Simulation summary

Cd2ZnS2Te (P3m1) / DFT-r2SCAN / volume per atom: 26.4 A^3/atom
Ca$_{3}$Bi$_{2}$ (calcium bismuthide) (R-3c) / DFT-PBEsol / volume per atom: 37.8 A^3/atom
VIr$_{4}$Co$_{3}$ (I4/mmm) / DFT-PBEsol / volume per atom: 12.4 A^3/atom
PbSn$_{2}$Mg$_{2}$Te$_{5}$ (I4mm), +3% uniaxial strain along [110] / DFT-HSE06 / volume per atom: 31.2 A^3/atom
MnFe6Al5 (Cmmm) / DFT-PBEsol / volume per atom: 11.3 A^3/atom
Sr4Hf3O10 (I4/mmm), at 15 GPa / PET-OMat-S+D3(BJ) (machine-learned potential) / volume per atom: 13.3 A^3/atom
ZnGa$_{2}$SiO$_{6}$ (P-6m2) / rev-vdW-DF2 / volume per atom: 10.7 A^3/atom
Ta$_{7}$V (R-3m) / DFT-r2SCAN / volume per atom: 17.5 A^3/atom
C$_{4}$H$_{12}$Br$_{6}$O$_{4}$Ta$_{2}$ (P-1) / r²SCAN+D3(BJ)-ATM / volume per atom: 14.8 A^3/atom; vs experiment: volume = 14.38 Å³/atom (100 K, diffraction)
rocksalt silver chloride / DFT-r2SCAN / volume per atom: 21.3 A^3/atom; vs experiment: volume = 21.33 Å³/atom (diffraction)
TaNb2W5 (Amm2) / DFT-r2SCAN / volume per atom: 16.6 A^3/atom
Cu3Au-type PdCu$_{3}$, -0.75% uniaxial strain along [110] / EAM (force field) / volume per atom: 12.6 A^3/atom; vs experiment: unstrained PdCu3 (Pm-3m): volume = 12.56 Å³/atom (diffraction)
Ti$_{3}$Rh$_{6}$MnFe$_{2}$ (C2/m) / DFT-r2SCAN (remark: not the ground state; doubtful) / volume per atom: 14.0 A^3/atom
Mg$_{6}$Te$_{5}$Se (C2/m) / DFT-HSE06 / volume per atom: 25.0 A^3/atom
MnPdP (Pmmn), spins 90° spiral / DFT (LDA) / volume per atom: 12.5 A^3/atom
GeSi$_{7}$ (R-3m) / GFN1-xTB (tight binding) / volume per atom: 22.2 A^3/atom
Ir$_{12}$Co$_{2}$Ni (I4/m) / PET-OMat-S (machine-learned potential) / volume per atom: 13.8 A^3/atom
LiGeBiTe$_{3}$ (P3m1) / DFT (LDA) / volume per atom: 27.1 A^3/atom
Ta$_{2}$MnPd$_{9}$ (I4/mmm), -2.4% uniaxial strain along [100] / DFT-PBEsol (remark: not the ground state) / volume per atom: 14.6 A^3/atom
AuAlGeSe$_{4}$ (I-4) / DFT-r2SCAN / volume per atom: 24.9 A^3/atom
KTaO$_{3}$ (potassium tantalate) (Pm-3m), started as P4mm / optB88-vdW / volume per atom: 12.9 A^3/atom; vs experiment: volume = 12.69 Å³/atom (298 K, diffraction)
Sc$_{4}$In$_{2}$AlN$_{7}$ (I4mm) / MACE-MPA-0 (machine-learned potential) / volume per atom: 11.6 A^3/atom
Al$_{3}$B$_{3}$N$_{3}$SbP$_{2}$ (P31m), -0.75% biaxial strain in the (0001) plane / DFT-HSE06 / volume per atom: 12.1 A^3/atom
ZrScNi$_{7}$ (Cm) / DFT-r2SCAN / volume per atom: 12.6 A^3/atom
Ge$_{8}$SiC$_{7}$ (P3m1), at 2 GPa / rev-vdW-DF2 / volume per atom: 13.3 A^3/atom
Cu$_{3}$AgZn$_{2}$Si$_{2}$Te$_{8}$ (C2), +1% biaxial strain in the (010) plane / PET-OMAD-S (machine-learned potential) / volume per atom: 27.1 A^3/atom
BaTiRuO6 (P-31m), at 4.5 GPa / SevenNet-0 (machine-learned potential) / volume per atom: 14.3 A^3/atom
CrNi$_{12}$Sn$_{3}$ (P4/mmm) / DFT-PBEsol / volume per atom: 12.0 A^3/atom
Hf$_{3}$NbSe$_{8}$ (P-6m2) / rev-vdW-DF2 / volume per atom: 23.6 A^3/atom
Cd6S5Se (C222) / DFT-PBEsol / volume per atom: 25.2 A^3/atom
WTiS$_{4}$ (P-6m2) / GFN1-xTB (tight binding) (remark: doubtful: it relaxed to a cell whose proportions differ from the given one's by over 8%) / volume per atom: 16.9 A^3/atom
skutterudite LaOs$_{4}$As$_{12}$, -1.6% uniaxial strain along [111] / DFT-r2SCAN / volume per atom: 18.4 A^3/atom